Simulation summary

* Sn5ZnSe6 (R3): DFT (LDA) (remark: doubtful: it includes the strain energy of another functional's geometry) energy of formation -0.2 eV/atom
* MoTiV2O8 (Cm): DFT-PBEsol energy of formation -2.4 eV/atom
* Al3PAs2 (P3m1): PET-OMAD-S (machine-learned potential) energy of formation -0.5 eV/atom
* TaReS2Se2 (R3m): PBE+D3(BJ) energy of formation -0.6 eV/atom
* AgMo3 (P4/mmm): PET-MAD-S 1.6 (machine-learned potential) (remark: doubtful: it relaxed to a cell whose proportions differ from the given one's by over 8%) energy of formation 0.5 eV/atom
* LiTaO3 (R-3c): SevenNet-0 (machine-learned potential) energy of formation -2.7 eV/atom; vs lab value: LiTaO3 (rhombohedral, R3c): formation enthalpy = -1416 kJ/mol (powder, 298 K, oxide melt solution calorimetry with thermochemical cycle)
* TaReS4 (P-6m2): DFT-PBE (remark: doubtful: it includes the strain energy of another functional's geometry) energy of formation -0.7 eV/atom
* MnCrTi2 (Fm-3m): MACE-MPA-0 (machine-learned potential) energy of formation -0.1 eV/atom